Computed values

crystal & symmetry & case & functional & result & experiment \\
\hline
strontium copper silicide Sr2CuSi & R3m, rhombohedral & (11-20) face, d_slab = 10.4 Å & DFT (r2SCAN) & work function 2.8 eV & - \\
rhodium nickel silicide RhNi3Si2 & Pmc21, orthorhombic & (010) face, d_slab = 20.7 Å & HISS & mean density of states in a window of roughly ±0.2 eV centred on E_F 0.170 states/eV per atom & - \\
Ag3SiTe4 & Pmn21 & - & r2SCAN+SOC & mean density of states in a window of roughly ±0.4 eV centred on E_F 0.481 states/eV per atom & - \\
Pb2AlTaO6 & R-3 & neutral Ta-on-Pb antisite, 40-atom cell & DFT-PBEsol & total spin moment per cell 3 μ_B & - \\
magnesium palladium fluoride MgPdF6 & R-3, rhombohedral & (10-10) face, d_slab = 5.8 Å & HISS & work function 11.2 eV & - \\
ordered SrMg0.5Zn0.5 & Fm-3m, cubic & - & SevenNet-0 (machine-learned potential) & V/N 33 Å³ per atom & - \\
rock-salt AgF & Fm-3m, cubic & - & PET-MAD-S 1.6 (machine-learned potential) & E_f -1.2 eV per atom & formation enthalpy = -205 kJ/mol (at 298 K, from a thermochemical table) \\
intermetallic Zr2PdAu & P4/mmm, tetragonal & Hg on the Au site (Hg_Au), substituted fraction x = 1/8 & DFT (r2SCAN) & mean density of states in a window of roughly ±0.4 eV centred on E_F 0.961 states/eV per atom & - \\
titanium niobium nitride Ti4NbN4 & I4/m, tetragonal & (100) face, d_slab = 10.0 Å & PET-OMat-S (machine-learned potential) & E_surf 2.2 J/m² & - \\
uranium tungsten carbide UWC2 & Pnma, orthorhombic & (001) face, d_slab = 11.0 Å & DFT (r2SCAN) & average nearest-neighbor distance 2.135 Å; vertical distance between the film's topmost and bottommost nuclei 10.31 Å; shortest interatomic distance 1.984 Å & - \\
FeSi-type RuSi & - & Ca on the Ru site (Ca_Ru), substituted fraction x = 1/16 & DFT (LDA) & theoretical E_gap (HOMO-LUMO) 0.000 eV & - \\
I2 Mg2 Se1 & - & Sb on the Se site (Sb_Se) in a sheet, substituted fraction x = 1/7 & DFT-PBEsol & theoretical largest energy gap near the Fermi level 1.556 eV; theoretical E_gap (HOMO-LUMO) 0.477 eV & - \\
VTc & Pm-3m & (110) surface, 6.3 Å film & hybrid DFT (HSE06) & theoretical band gap 0.0 eV & - \\
Ba3SrIr2O8 & Amm2 & - & DFT (r2SCAN) & E_f -2.2 eV per atom & - \\
La6CSb2 & - & (111) film, about 12 Å thick (on the ordered crystal's own axes), with Gd for the outermost La & DFT-PBEsol & average nearest-neighbor distance 2.659 Å; out-of-plane distance between the outermost atoms 8.403 Å; d_NN between a substituted site and the rest of the film 2.329 Å & - \\
intermetallic LaNi2In & Pmma, orthorhombic & Mg on the In site (Mg_In), substituted fraction x = 1/8 & AM05 & mean density of states in a window of roughly ±0.4 eV centred on E_F 0.693 states/eV per atom & - \\